Simulation summary

Formula & Space group & System & Theory & Remark & Top optical phonon [cm⁻¹] & measured \\
\hline
rhombohedral MgCdZn2O4 & R3m & - & DFT (r2SCAN) & without LO-TO splitting & 606 & - \\
cubic YLaAl4 & F-43m & - & PET-OMat-S (machine-learned potential) & without LO-TO splitting & 347 & - \\
rhombohedral Sr4N2HBr & R-3m & - & DFT (r2SCAN) & without LO-TO splitting & 767 & - \\
HfAuCd2 & F-43m & - & DFT (r2SCAN) & without LO-TO splitting & 140 & - \\
tetragonal RhPb2 & I4/mcm & - & HISS & without LO-TO splitting & 184 & - \\
LiNb3O8 & Cm & at 8 GPa & DFT (PBEsol) & without LO-TO splitting & 986 & - \\
tetragonal Cs2KRbTe2 & P-4m2 & - & DFT (PBEsol) & without LO-TO splitting & 92 & - \\
NaSrHgBi & F-43m & - & SevenNet-0 (machine-learned potential) & without LO-TO splitting & 109 & - \\
tetragonal In3PSb2 & I-4m2 & - & DFT (r2SCAN) & without LO-TO splitting & 277 & - \\
2H delafossite silver aluminate & - & +1.5% biaxial strain parallel to (11-20), zero out-of-plane strain & r2SCAN+D3(BJ) & without LO-TO splitting & 790 & unstrained AgAlO2 (3-layer polytype, R-3m): highest zone-centre phonon 711 cm⁻¹ (powder, Raman) \\
orthorhombic Al3NP2 & Imm2 & under an applied pressure of 10 GPa & DFT (PBEsol) & without LO-TO splitting & 720 & - \\
hexagonal quicklime & P63/mmc & (0001)-plane biaxial strain: +1.5% & DFT (LDA) & without LO-TO splitting & 530 & unstrained CaO (Fm-3m): highest zone-centre phonon 295 cm⁻¹ (infrared dielectric response) \\
rhombohedral Au2AgGa & R-3m & - & DFT (PBEsol) & without LO-TO splitting & 185 & - \\
monoclinic KTl2InBr4 & P2/m & -2.4% biaxial strain parallel to (100), zero out-of-plane strain & DFT (r2SCAN) & without LO-TO splitting & 132 & - \\
tetragonal Na2LiSbS4 & P-42m & - & PET-OMat-S (machine-learned potential) & without LO-TO splitting & 397 & - \\
tetragonal W2IrRh & P4/mmm & - & DFT (PBEsol) & without LO-TO splitting & 192 & - \\
indium antimonide & - & uniaxial [110] strain of +3.6%, laterally clamped & DFT (r2SCAN) & without LO-TO splitting & 169 & unstrained InSb (F-43m): highest zone-centre phonon 179.5 cm⁻¹ (300 K, THz-TDS and far-FTIR reflectivity) \\
AgBiSTe & R3m & - & DFT (PBEsol) & without LO-TO splitting & 180 & - \\
monoclinic calcium metavanadate & C2/m & uniaxial [001] strain of +1%, laterally clamped & DFT (r2SCAN) & without LO-TO splitting & 1000 & unstrained CaV2O6 (C2/m): highest zone-centre phonon 958 cm⁻¹ (powder, Raman spectroscopy) \\
rhombohedral Pb3Hg2SeTe4 & R-3m & - & DFT (r2SCAN) & without LO-TO splitting & 127 & - \\
rhombohedral LaIrCuZn & R3m & keeping the SrIrCuZn lattice & hybrid DFT (HSE06) & without LO-TO splitting & 217 & - \\
cubic NbIr3 & Pm-3m & - & PET-MAD-S 1.6 (machine-learned potential) & without LO-TO splitting & 174 & - \\
CsCl-type rhodium aluminide & - & - & AM05 & without LO-TO splitting & 298 & - \\
In2AlSb3 & Cm & - & PET-OMAD-S (machine-learned potential) & without LO-TO splitting & 227 & - \\
rhombohedral InAl3PSb3 & R3m & - & hybrid DFT (HSE06) & without LO-TO splitting & 426 & - \\
orthorhombic Mg2PbGeN4 & Pmn21 & - & DFT (r2SCAN) & without LO-TO splitting & 713 & - \\
Nb5Hf & C2/m & -1.5% uniaxial strain along [100], other dimensions held & DFT (PBEsol) & without LO-TO splitting & 204 & - \\
tetragonal Y5Co4Cu & P4/mmm & - & PET-OMat-S (machine-learned potential) & without LO-TO splitting & 204 & - \\
fluorite-type PtIn2 & - & - & SevenNet-l3i5 (machine-learned potential) & without LO-TO splitting & 119 & - \\
tetragonal MgAgSn2 & P4/mmm & - & DFT (PBEsol) & without LO-TO splitting & 208 & - \\
tetragonal GdCuOSe & P4/nmm & uniaxial [100] strain of +2.25%, laterally clamped & DFT (r2SCAN) & without LO-TO splitting & 491 & - \\
rhombohedral CB4Cl6O & R3m & under an applied pressure of 4.5 GPa & HSE06+D3(BJ) & without LO-TO splitting & 2287 & - \\